First-principles data

When ScPdSn (space group P-62m) (+2% uniaxial strain along [0001]) is calculated with r2SCAN, the lattice constant a is 7.463 Å, the lattice constant c is 3.660 Å, the density is 7.620 g/cm³, the mean distance to the nearest neighbour is 2.804 Å, the shortest distance from Pd to its first shell of neighbours is 2.736 Å and the longest distance from Pd to its first shell of neighbours is 2.941 Å. In the lab, unstrained ScPdSn (Fe2P type, P-62m) shows a = 7.471, c = 3.62 Å.
When AlTeS (space group P2₁/c) is calculated with r2SCAN, the reflectance at 589 nm is 78.35 %, the refractive index at 589 nm is 0.713, the extinction coefficient at 589 nm is 3.199, the refractive index at 193 nm is 2.307 and the extinction coefficient at 193 nm is 2.026.
We ran r2SCAN on OsRuRh₈ (space group P2/m) (-1% biaxial strain in the (100) plane) and found that its volume is 13.5 Å³/atom.
We ran r2SCAN+D3(BJ) on C5H5NO3 (space group Pnma) (at 4 GPa) and found that its volume is 8.1 Å³/atom. Measurements on C5H5NO3 (Pnma) at ambient pressure find a volume of 10.29 Å³/atom (293 K, diffraction).
When NaCaTlGe (space group F-43m) is calculated with PBEsol (remark: without LO-TO splitting), the highest zone-center phonon frequency is 178 cm-1.
We ran PBEsol on TlRbK₂Cl₄ (space group P2/m) and found that its bulk modulus is 19 GPa.
We ran PBEsol on Ti₄CoPt (space group P4/mmm) and found that its elastic constant C13 is 139.7 GPa, its elastic constant C33 is 207.7 GPa, its elastic constant C44 is 85.33 GPa, its largest spin moment on one atom is 0.511 μB, its Poisson's ratio (Hill average) is 0.326 and its longitudinal speed of sound in a polycrystal is 5.494 km/s.
We ran PBEsol on PtAgF₄ (space group C2/m) (remark: doubtful) and found that its density of states within about 0.2 eV of the Fermi level is 0.840 states/eV per atom.
When La₂Sn₂O₇ (space group Fd-3m) (-1.5% uniaxial strain along [110]) is calculated with PET-OMAD-S (machine-learned potential), the energy relative to the unstrained cell is 1.944 meV/atom and the uniaxial stress, positive in tension is -2.940 GPa.
We ran OFR2 on RuNi₄Al₅ (space group P4/mmm) and found that its density of states within about 0.2 eV of the Fermi level is 0.475 states/eV per atom.
When Ba2CuH6 (space group I4/mmm) is calculated with r2SCAN, the formation energy is -0.40 eV/atom.
We ran rVV10 on CTe₂ (space group Pbcn) and found that its volume is 33.7 Å³/atom.
We ran LDA on CaCuOS (space group P63mc) (remark: doubtful: it includes the strain energy of another functional's geometry) and found that its formation energy is -1.70 eV/atom.
We ran HSE06 on cubic Mn₃B₇O₁₃Br (spins up-up-down) and found that its calculated band gap is 4.75 eV.
We ran r2SCAN on HfCrPt₆ (space group P4/mmm) and found that its formation energy is -0.75 eV/atom.
When Na₂ScBiSe₂S₂ (space group P2/m) (+1.5% biaxial strain in the (001) plane, other dimensions held) is calculated with r2SCAN, the hole mass (harmonic mean over directions) is 0.446 m_e, the median energy of the optical transitions is 4.505 eV, the energy relative to the unstrained cell is 4.057 meV/atom and the mean in-plane stress, positive in tension is 1.825 GPa.
We ran LDA on TaAs₂ (space group C2/m) (+2.25% shear strain between [010] and [001]) and found that its calculated band gap is 0.00 eV.
We ran SevenNet-l3i5 (machine-learned potential) on SmOF (space group P4/nmm) and found that its volume is 12.8 Å³/atom.
We ran PBEsol on YPo (space group P6₃/mmc) and found that its density of states within about 0.2 eV of the Fermi level is 0.679 states/eV per atom, its shear modulus (Hill average) is 25.03 GPa, its Young's modulus (Hill average) is 65.65 GPa, its elastic constant C11 is 81.45 GPa, its elastic constant C12 is 39.79 GPa and its elastic constant C13 is 47.37 GPa.
When KCdCO₃Cl (space group P-6m2) is calculated with LDA, the formation energy is -1.66 eV/atom.
We ran MACE-MPA-0 (machine-learned potential) on Ti₃TaRu₃Co (space group P4mm) and found that its volume is 14.6 Å³/atom.
We ran PET-OMat-S (machine-learned potential) on TaNbWMo (space group P-43m) and found that its formation energy is -0.10 eV/atom.
We ran SG4 on YBO₂Se (space group Cmc2₁) (+2.4% uniaxial strain along [010], other dimensions held) and found that its energy relative to the unstrained cell is 2.077 meV/atom and its uniaxial stress, positive in tension is 1.634 GPa.
We ran PET-OMat-S (machine-learned potential) on Pt₄GeTe₅ (space group R-3m) (remark: without LO-TO splitting) and found that its highest zone-center phonon frequency is 153 cm-1.